Crystal, Symmetry, Case, measured, Method, Remark, Result
CsBa2I5, Cmcm, -, -, GGA-PBE, -, mean atomic volume 66 Å3/atom
tetragonal Tb4O4BrCl3, No. 99, -, -, GGA-PBE, 4f moments left out, magnetic moment per atom 0.0 μB/atom
hexagonal NbTaO5, No. 187, -, -, GGA-PBE, -, density 3.97 g/cm3; formation energy with respect to competing phases 74 meV atom⁻¹; atomization energy per atom 7.07 eV atom⁻¹
cubic ReRb2Br6, No. 225, -, -, r2SCAN+rVV10, -, maximum local moment m_max 1.97 μB; magnetization 0.00 T; magnetic energy difference ΔE = E_other − E_FM (lowest-energy other order) -17.4 meV per magnetic atom
tetragonal BeCoFeP, No. 129, -, -, GGA-PBE, -, mean atomic volume 9 Å3/atom
CaHfCl6, P312, -, -, HSE, -, theoretical minimum vertical gap between the valence and conduction bands 5.60 eV
orthorhombic MnLi5N4, No. 59, -, -, r²SCAN, -, magnetic moment per atom 0.0 μB/atom
orthorhombic MnLi2Cl4, No. 74, -, -, r2SCAN+U+rVV10, -, mean atomic volume 20 Å3/atom
L21 SnHfCo2, -, transition: Curie, Curie temperature 394 K (L2_1), "r2SCAN linear response, Monte Carlo", -, Curie temperature from linear-response exchange parameters 624 K
CsAuO, Cmcm, -, -, HSE, -, theoretical minimum vertical gap between the valence and conduction bands 2.46 eV
tetragonal RuAgF8, No. 129, -, -, GGA-PBE, -, density 2.78 g/cm3; formation energy with respect to competing phases 17 meV atom⁻¹; atomization energy per atom 3.32 eV atom⁻¹; N(E_F) 1.20 per eV per atom
tetragonal VTaO5, No. 129, -, -, r²SCAN, -, bulk modulus K 124 GPa
orthorhombic LuSCl, No. 59, -, -, r2SCAN+rVV10, -, mean atomic volume 25 Å3/atom
tetragonal Be4ZnO5, No. 82, -, -, HSE, -, theoretical minimum vertical gap between the valence and conduction bands 6.89 eV
tetragonal CoZrCaSi, No. 129, -, -, r²SCAN, -, formation enthalpy -0.5 eV atom⁻¹
tetragonal PdNa2H4, No. 139, -, -, r²SCAN, -, mean atomic volume 13 Å3/atom
monoclinic AlNi2NaO6, No. 15, -, -, r2SCAN+rVV10, -, mean atomic volume 11 Å3/atom
orthorhombic AlYGe, No. 63, -, volume 20.31 Å³/atom (diffraction), r²SCAN, -, mean atomic volume 20 Å3/atom
monoclinic C2N4TeS, No. 11, -, -, r2SCAN+D4, -, formation enthalpy 0.4 eV atom⁻¹
rhombohedral Mn2MgPbO6, No. 148, -, -, r2SCAN+rVV10, -, formation enthalpy -2.1 eV atom⁻¹
monoclinic SbAs3Se6, No. 4, -, -, r2SCAN+rVV10, -, formation energy with respect to competing phases 20 meV atom⁻¹
hexagonal Be5Ni2, No. 191, -, -, r²SCAN, -, bulk modulus K 163 GPa
monoclinic BiAg5Ba2Te6, No. 12, -, -, r2SCAN+rVV10, -, density 7.02 g/cm3; formation energy with respect to competing phases 26 meV atom⁻¹; atomization energy per atom 3.39 eV atom⁻¹
TlNiCl3, P63/mmc, -, -, r2SCAN+rVV10, -, mean atomic volume 23 Å3/atom